Computed values

Ta₅Ra₂O₉ (P4/mmm, no. 123) by r²SCAN → shear modulus μ 126 GPa, Young's modulus 312 GPa
Hf₂RbSe₆ (Immm, no. 71), wavelength: 633, thickness: 10 by r²SCAN+rVV10, from the optical spectrum → intraband plasma energy ħω_p 4.41 eV
AgCu₇ (P4/mmm, no. 123), spin-orbit: if heavy by r²SCAN with the coupling to phonons → Sommerfeld constant from r2SCAN with any spin-orbit coupling correction included 6.11 mJ/(mol K²)
MgMnFe (Amm2), double counting: fixed, bands: r2scan, kelvin: 600, wavelength: 5000 by r²SCAN+DMFT at 600 K with a fixed double counting → band gap in the paramagnetic state (DMFT optics) 0.0 eV, DMFT reflectance at 5000 nm 83 %, DMFT absorption coefficient at 5000 nm 27.0 per μm, DMFT optical spectral weight below 0.5 eV relative to band theory 66 %, flat-surface solar absorptivity calculated by DMFT 36.2 %, DMFT-calculated visible light transmission (VLT) through a 10 nm metal layer 23 %
C₄H₇AsO₂S₂ (Fdd2, no. 43) by r²SCAN+rVV10 → atomic volume 10.4 Å³/atom [experimental value: volume = 10.78 Å³/atom (122 K, diffraction)]
TbBiSe3 (R3m) by HSE (remark: 4f levels left out) → theoretical energy band gap 1.69 eV
Ta4FeGa (P4/mcc) by r²SCAN → heat of formation -0.16 eV atom⁻¹
LiSiB (P63mc), (0001) surface by r²SCAN+rVV10 (remark: may be polar) → surface energy 1.79 J/m²
In₂Cu₂TeS₃ (001) surface (C2, no. 5) by r²SCAN → surface energy 0.43 J/m²
Cu3TaTe2Se2 (Cmm2), temperature: 600, bands: hse06, doping: 19 by Boltzmann transport with scattering in proportion to the density of states (r²SCAN's bands fitted to HSE06's, with spin-orbit coupling) → Seebeck coefficient at 600 K and an electron concentration of 10¹⁹ cm⁻³ (scattering rate proportional to the DOS) -412 μV/K, thermopower at 600 K for 10¹⁹ cm⁻³ hole doping with a scattering rate proportional to the density of states 228 μV/K
V₃Mn₂O₈ (P31c, no. 159) by r²SCAN+U → incompressibility 140 GPa
CdZn2Te3 (Cc) by AMSET without the carriers' screening of phonons (r²SCAN's bands fitted to HSE06's, with spin-orbit coupling) → AMSET-calculated hole mobility μ_h at 900 K 20 cm²/Vs, (S²σ)_max for hole doping (AMSET, T = 900 K) 15.6 μW/(cm K²), Seebeck coefficient calculated with AMSET at 900 K and a hole concentration of 10¹⁹ cm⁻³ 419 μV/K, figure of merit zT at 900 K and optimal hole doping, using an assumed value of κ_l 0.85, second-best-axis μ_p at 900 K computed with AMSET 20 cm²/Vs, polar optical phonon scattering rate of holes in the pure crystal at 900 K 143.8 per ps
HgTi (P4/mmm, no. 123) by r²SCAN → magnetization M 0.00 μ_B/atom
AgCuAl2Te4 (I-4) by r²SCAN → theoretical Kane energy at the minimum direct band gap 2.79 eV
Cu4TiSe4 (P-43m), temperature: 300 by r²SCAN → c-axis κ_lat at 300 K from first-principles Boltzmann transport (r²SCAN) 3.37 W/mK
CaSn2O4 (Imma), (001) surface by r²SCAN → surface energy 0.77 J/m²